Simulation summary

Br-for-OH exchanged GaN(10-10) at 1.0 per nm², with one OH on each top Ga and one H on each top N before the exchange, reaction OH(surface) + HBr(g) → Br(surface) + H2O(g), 0.99 nm² cell
functional: rev-vdW-DF2//r²SCAN+rVV10
remark: not checked against measurements
mean reaction energy (from zero up to this coverage): -0.65 eV

O vacancy near the interface of nitrided SiO2 on 4H-SiC(11-20), 0.6 Å into the amorphous SiO2 from interface 1, at a site bonded to 2 Si, Fermi level at the VBM of 4H-SiC, against O2 molecules
functional: r2SCAN meta-GGA
remark: one site in one model; not checked against measurements
formation energy (charge +2): 6.30 eV
formation energy (charge +1): 6.17 eV
formation energy (charge 0): 6.03 eV
formation energy (charge -1): 10.27 eV

interstitial Mg in amorphous SnO2, charge +2, Fermi level at mid-gap, mean over cells' lowest sites
functional: HSE06 on r²SCAN geometries
remark: not checked against measurements; a learned potential made the glass
solution energy (against a free Mg atom): -8.48 eV

otherwise clean Si0.5Ge0.5(001)-2×1, strained to the lattice of Si (−2.0%), reaction SnH2* → SnH* + H* (decomposition of an adsorbed fragment; the group's H moves to a surface Si atom that is two bonds from its site) bridging the two atoms of one dimer (Si and Si), 2.36 nm² cell
functional: r²SCAN+rVV10
remark: not checked against measurements; one random arrangement of the alloy
reaction energy: -0.72 eV

Ir(111) (clean surface), surface Ir atom (bonded to 9 Ir, and to Ti of the adsorbate; 0.1 Å above the adsorbate-free surface's top heavy atom) beside the adsorbed product of the step TiCl4 → TiCl3* + Cl*, coverage 0.98 per nm²
functional: RPBE ΔSCF on r²SCAN+rVV10 geometries
remark: its lab check passed, but had no case like this; the product may have lower forms
core-level Ir 4f7/2 binding energy (from the Fermi level, calibrated to one measured line): 60.55 eV
core-level Ir 4f7/2 binding-energy shift (relative to the substrate's own line): -0.26 eV

gas-phase ion-pair formation e⁻ + AlMe2(hmds) → AlMe(hmds)⁺ (rearranged) + CH3⁻ + e⁻, hmds: bis(trimethylsilyl)amido
functional: ωB97M-V//ωB97X-D3(BJ)
remark: not checked against measurements
thermochemical threshold energy at 0 K: 8.86 eV

calcium and titanium co-doped AlN, hexagonal BN-like polymorph with planarity enforced, 8.33% and 8.33% of cation sites respectively, clamped to the wurtzite phase's (0001) plane at -3% biaxial strain, one quasi-random Al40Ca4Ti4N48 cell
functional: r²SCAN+rVV10
remark: not checked against measurements
lattice constant a: 3.085 Å
lattice constant c: 4.744 Å

bare Ge(100), with buckled dimers (p(2×2)), surface Ge atom (bonded to 3 Ge, and to Ti of the adsorbate; 0.3 Å below the adsorbate-free surface's top heavy atom) beside intact adsorbed Ti(NMe2)4, coverage 0.78 per nm²
functional: PBEsol ΔSCF on r²SCAN+rVV10 geometries
remark: its lab check passed, but had no case like this; a 3p hole stands in for the 3d one
core-level Ge 3d5/2 binding energy (from the vacuum level of the adsorbate-free surface, calibrated to one measured line): 33.30 eV
core-level Ge 3d5/2 binding-energy shift (relative to the substrate's own line): -0.53 eV

MgO (space group Fm-3m), technetium replacing magnesium, net spin 3 μB at charge +2 and 2 μB at charge +1
functional: DD-r²SCAN
remark: such values missed their lab check
emission width at 0 K (hole capture at charge +1): 0.74 eV

antipolar orthorhombic Pbca HfO2 with an aluminum cation fraction of 12.5% and a compensating oxygen-vacancy concentration of 3.12% of O sites, clamped to the polar phase's (111) plane at -2% biaxial strain, in its own lowest orientation, one quasi-random Hf28Al4O62 cell
functional: r2SCAN meta-GGA
remark: not checked against measurements
shortest edge of the pseudocubic cell: 4.955 Å
middle edge of the pseudocubic cell: 4.999 Å
longest edge of the pseudocubic cell: 5.184 Å

amorphous InGaZnO4 (cooled at 3 K/ps), In atom (bonded to 5 O; 3.73 Å from the defect) at an O vacancy holding two H (charge 0; as two H on metals; the missing O was bonded to 2 In and 2 Zn; nearest metals In at 2.0 Å, Zn at 2.0 Å, Zn at 2.2 Å, In at 2.7 Å and Ga at 3.3 Å)
functional: HSE06 on r²SCAN geometries
remark: such values missed their lab check, which had only other elements; a learned potential made the glass
quadrupole coupling C_Q of ¹¹⁵In: -204 MHz

OsAl (space group Pm-3m), suspended 0.96 nm diameter [100]-oriented nanowire, 16 atoms per repeat, as Al8Os8, 300 K, current along the wire
functional: r2SCAN meta-GGA
remark: not checked against measurements; partly reconstructed from the ideal cut
ballistic conductance (Fermi level shifted by -0.2 eV): 6.05 G₀
ballistic conductance (Fermi level shifted by -0.1 eV): 8.61 G₀
ballistic conductance (Fermi level shifted by +0.1 eV): 10.2 G₀
ballistic conductance (Fermi level shifted by +0.2 eV): 7.29 G₀

sinoite (Si2N2O), manganese replacing silicon, charge +1, spin 1, about C1 symmetry, nucleus: O with 1 Si at 1.66 Å and 1 Mn at 1.68 Å, 1.68 Å from the atom with the most spin
functional: HSE06 hybrid DFT
principal ¹⁷O hyperfine value (smallest in size): -4.17 MHz
principal ¹⁷O hyperfine value (middle in size): 6.66 MHz
principal ¹⁷O hyperfine value (largest in size): -7.67 MHz
core-polarization part of the isotropic ¹⁷O hyperfine coupling: 0.14 MHz

β-Ga2O3, potassium replacing gallium, charge +1, spin 3/2, on the Ga site with 4 O at a mean 1.84 Å, about C1 symmetry, nucleus: O with 2 Ga at 1.98 to 1.99 Å and 1 K at 2.22 Å, with the most spin
functional: HSE06 hybrid DFT
remark: a lower, rearranged state exists
isotropic ¹⁷O hyperfine coupling a: -16.7 MHz
axial ¹⁷O hyperfine coupling b (A∥ = a + 2b): -43.8 MHz
quadrupole coupling eQVzz/h of ¹⁷O: -13.5 MHz
field-gradient asymmetry η: 0.30
net spin on the atom (in its Voronoi cell): 0.854 electrons
net s spin on the atom (in its PAW sphere): 0.012 electrons

sulfur impurity at the (10-13)[1-210] symmetric tilt boundary in hexagonal close-packed ruthenium, one solute atom per 0.67 nm²
functional: r2SCAN meta-GGA
remark: not checked against measurements; the host has moments that may be an artifact
free-surface segregation energy from a substitutional site in bulk Ru (negative if bound) (solute at its most stable site on either fracture surface): -4.93 eV

RhSi (space group Pnma), axes b < a < c
functional: r2SCAN meta-GGA
lattice constant b: 3.092 Å
lattice constant c: 6.376 Å
lab value: b = 3.069 Å (powder, on the paper's own axes)

amorphous In-Ga oxide (In:Ga = 1:2), O atom (bonded to 3 In; 2.77 Å from the defect) at an O vacancy holding two H (charge 0; as two H on metals; the missing O was bonded to 2 Ga; nearest metals Ga at 1.7 Å, Ga at 1.9 Å, Ga at 2.6 Å, In at 3.4 Å and In at 3.5 Å)
functional: r2SCAN meta-GGA
remark: not checked against measurements; a learned potential made the glass; includes a lasting rearrangement of the glass; with the core hole its sign may differ
initial-state O 1s binding-energy shift (relative to its element's mean in the defect-free film): -0.40 eV
initial-state O 1s binding-energy shift (relative to the same atom without the defect): 0.03 eV

CoSi (space group P213), free-standing (111) slab, 0.76 nm thick,, 12 atomic layers, unlike faces with the top one Co-terminated and cut 0.71 Å above the next Si layer, with 3 Cl atoms/nm² adsorbed in an ordered layer on the top face
functional: RPBE on rescaled r²SCAN geometries
remark: functionals differ widely on its moments
largest atomic magnetic moment: 0.72 μB
lowest atomic magnetic moment (negative if opposed to the largest): -0.34 μB
net sum of the atomic magnetic moments (per 25-atom cell): 4.37 μB

wet-etch step in which HF in water breaks the W-O bond of the WO3 cluster model WO2(OH)-OWO2OH, 2 further explicit waters, etchant at 1 mol/L, a path on which the metal first binds the new group
functional: B3LYP-D4/C-PCM
remark: this method missed its lab check; a lower path may exist; rough, as its top isn't a saddle; the metal has fewer neighbors than in many solids, so may react far more easily than its film; the metal may hold too few waters; ωB97M-V's barriers on metals are below measured ones; forms with a further bridge, which can be much lower, were left out
Gibbs energy rise at 25 °C (between the two points that set ωB97M-V's barrier): 54.7 kJ/mol

layered hexagonal (held flat) ZnO with Ca on 8.33% of the cation sites, clamped to the wurtzite phase's (0001) plane at +3% biaxial strain, one quasi-random Zn44Ca4O48 cell
functional: DFT-LDA
remark: not checked against measurements
energy relative to the wurtzite film: 104.2 meV per formula unit

amorphous 1:4:1 indium-gallium-zinc oxide, O atom (bonded to 2 Ga and 1 Zn; 3.32 Å from the defect) at interstitial H (charge -1; as a hydroxyl; nearest metals Ga at 2.4 Å, In at 2.7 Å, Ga at 3.0 Å, Ga at 3.3 Å and Ga at 3.4 Å)
functional: LAK on r²SCAN geometries
remark: such values missed their lab check; a learned potential made the glass; metals trap two of the electrons, and in HSE06 such forms are almost never as stable as charge +1; includes a lasting rearrangement of the glass
quadrupole coupling C_Q of ¹⁷O: 4.43 MHz

a 4-layer stack of GaS in AbbA CaaC AbbA BccB stacking, sites lettered from the bottom, anions in capitals
functional: DFT-LDA
remark: not checked against measurements
lattice constant (fixed at the lone layer's): 3.532 Å
electrostatic potential step (vacuum above minus below): -23.3 mV
out-of-plane 2D polarization (positive upward): -0.206 pC/m

bare (110) face of W, one impact of a neutral 25 eV Xe atom, incident along the normal, on a line that passes 0.87 Å from W at the top and 0.84 Å from W 2.1 Å below the top, slab at 0 K, at the moment of the greatest force on the projectile
functional: r²SCAN molecular dynamics
remark: one trajectory, not a mean
force on the projectile: 45.6 eV/Å
distance from the projectile to the nearest W atom: 1.88 Å
depth of the projectile (below the host's highest atom, negative above it): -1.51 Å
kinetic energy of the projectile: 8.27 eV

beta-Si3N4 (space group P63/m), Al on Si's site next to Si on N's site, on the N site with 3 Si neighbours at a mean 1.74 Å, net spin 1 μB at charge -1 and 0 μB at charge -2
functional: DD-r²SCAN + one-dimensional multiphonon theory with HSE06 coupling
remark: one charge is never the lowest (negative U); the pair isn't bound at some charges; depends on where the coupling is taken; such values missed their lab check badly, and real capture can be far faster
direct multiphonon capture cross-section at 300 K (electron capture at charge -1): 1.5e-23 cm²

interstitial H at the MoSi2(110)/TaN(0001) coincidence interface (tetragonal MoSi2, N-terminated WC-type TaN), one solute atom per 0.71 nm², matched at 4:9 surface cells, rotated by 0.1°, TaN strained by 2.8% and 2.5%
functional: r2SCAN meta-GGA
remark: this method missed its lab check; an idealized interface, with no sites tried inside the TaN; the fracture surfaces are metastable; the host has moments that may be an artifact
Rice-Wang change in the work of separation per solute atom (negative if embrittling) (solute on the MoSi2 fracture surface): -0.48 eV
change in the work of separation per area (solute on the MoSi2 fracture surface): -0.11 J/m²

missing N atom near the interface of a HfO2 film on GaN(0001), 1.5 Å into the GaN from interface 1, the Ga face, (0001), of GaN against HfO2
functional: TASK
remark: one site in one model; one charge is only metastable; the same calculation in HSE06 missed its lab check
transition level above valence band of GaN (-1/-2): 3.59 eV
transition level above valence band of GaN (-1/-3): 3.48 eV
transition level above valence band of GaN (-2/-3): 3.38 eV

bare Mo(110), surface Mo atom (bonded to 10 Mo, and to F of the adsorbate; 0.1 Å above the adsorbate-free surface's top heavy atom; one of 4 alike) beside intact adsorbed TaF5, coverage 0.89 per nm²
functional: RPBE ΔSCF on r²SCAN+rVV10 geometries
remark: its lab check passed, but had no case like this; partly dissociated, with a bond stretched by over 18%
core-level Mo 3d5/2 binding energy (from the Fermi level, calibrated to one measured line): 227.82 eV
core-level Mo 3d5/2 binding-energy shift (relative to the substrate's own line): -0.08 eV

the reaction Ru(Me-amd)2(CO)2* → Ru(Me-amd)2(CO)* + CO* on Al-terminated RuAl(100) precovered with 22.3 Ru per nm², 1.61 nm² cell, Me-amd: N,N'-dimethylacetamidinate
functional: harmonic transition-state theory on optB88-vdW//rev-vdW-DF2
remark: the same calculation in rev-vdW-DF2 missed its lab check on clean surfaces' barriers; an adsorbed state may be short-lived; the program warned about an electronic state; the search may have missed a lower arrangement of the layer; may be too fast, as any rise to the separated fragments isn't counted
log10 of the forward rate constant in s⁻¹ (200 °C): 9.9
log10 of the forward rate constant in s⁻¹ (300 °C): 10.5
log10 of the forward rate constant in s⁻¹ (400 °C): 10.9

reaction AlH(CH3)2* → AlH(CH3)* + CH3* on Al-terminated γ-TiAl(110) precovered with 7.3 I per nm², 1.37 nm² cell
functional: r²SCAN+rVV10//rev-vdW-DF2
remark: the same calculation in rev-vdW-DF2 missed its lab check on clean surfaces' barriers; the surface itself rearranges; the layer rearranges into a lower form than its reference; an adsorbed state may be short-lived; the layer has a lower arrangement that the search missed; the barrier may be too high, as the path starts above the reactants' lowest state; counts from the reactant's rearranged layer; the top may be too high, as its layer is in a higher form than the reactant's; the search may have missed a lower arrangement of the layer; may include a further rebuilding of the surface; no saddle was found on the path; the slab's lower magnetic state isn't used
energy of the proposed path's top above the adsorbed reactant: 0.94 eV

silicon vacancy (V_Si) near the interface of SiO2 with (001)-oriented Si0.75Ge0.25 coherently strained to silicon, 2.2 Å into the Si0.75Ge0.25 from interface 1, at a site bonded to 1 Ge + 3 Si
functional: r2SCAN meta-GGA
remark: one site in one model; includes a wider rearrangement of the stack; the carrier is trapped on other atoms nearby; its rebonding leaves an atom further out short of a bond; not converged with the cell's size; the same calculation in HSE06 missed its lab check
transition level above valence band of Si0.75Ge0.25 (0/-1): 0.52 eV

bilayer of H-MoSTe (S-Mo-Te from the bottom) on H-MoSTe (Te-Mo-S from the bottom) in AbA BcB stacking, sites lettered from the bottom, anions in capitals
functional: optB86b-vdW
remark: not checked against measurements
valence band maximum relative to the vacuum above: -3.865 eV
conduction band minimum relative to the vacuum above: -3.608 eV

aqueous oxidation of the Ge-Si bond of Ge(OH)2-Si on an edge of a ten-atom cage cut from silicon and capped with H, as on a (100) face, with Si elsewhere (a cluster model of SiGe) by HO2⁻, 3 further explicit waters, etchant at 1 mol/L, multistep oxidation
functional: r²SCAN-D4/SMD//B3LYP-D4
remark: this method missed its lab check; ωB97M-V's barriers for Ge and SiGe are far above those from measured etch rates
Gibbs energy barrier at 25 °C (largest rise from the reactants or any minimum reached first): 28.8 kJ/mol
log10 of the Eyring rate per bond in s⁻¹ (25 °C, 1 mol/L of etchant): 7.8